DFT results

When L12 trinickel silicide is calculated with revPBE, the heat of formation is -0.44 eV atom⁻¹. Experimentally, it has a formation enthalpy of -35.5 kcal/mol, or -0.385 eV/atom (β', cubic).
We ran DFT-HSE06 on Cu3Ba2O4Cl2 (space group No. 139) and found that its mean atomic volume is 19.5 Å³/atom. Experimentally, it has a volume of 19.10 Å³/atom (diffraction).
When Fe7C3 (space group No. 62) is calculated with r2SCAN+D4, the lattice parameter a is 4.489 Å, the lattice parameter b is 6.841 Å and the c-axis length is 11.788 Å. As measured, it has a = 4.537, b = 6.892, c = 11.913 Å (diffraction, on the paper's own axes).
When scheelite strontium tungstate (on the r2SCAN+rVV10 structure) is calculated with DFT-r2SCAN (remark: of the electrons alone, at long wavelengths), the refractive index is 1.84 and the n_max − n_min is 0.0103. In the lab, it shows a refractive index of 1.8719 (at 589 nm, along c).
We ran vdW-DF2 on Rh2GdSi2 (space group No. 139) and found that its heat of formation is -0.88 eV atom⁻¹.
We ran rev-vdW-DF2 on scheelite-type hafnium germanate and found that its aggregate shear modulus is 97.5 GPa, its polycrystalline Young's modulus E is 256 GPa, its isotropic transverse contraction ratio is 0.312, its C11 is 418 GPa, its C12 is 172 GPa and its C13 is 137 GPa.
When cubic indium phosphide (space group No. 216) is calculated with DFT-PBE, the mean atomic volume is 26.4 Å³/atom. Measurements on it find a volume of 25.03 Å³/atom (diffraction).
We ran r2SCANh on dicalcium nitride (space group No. 166) and found that its mean atomic volume is 24.0 Å³/atom. In experiments on it, the volume is 24.02 Å³/atom (298 K, diffraction).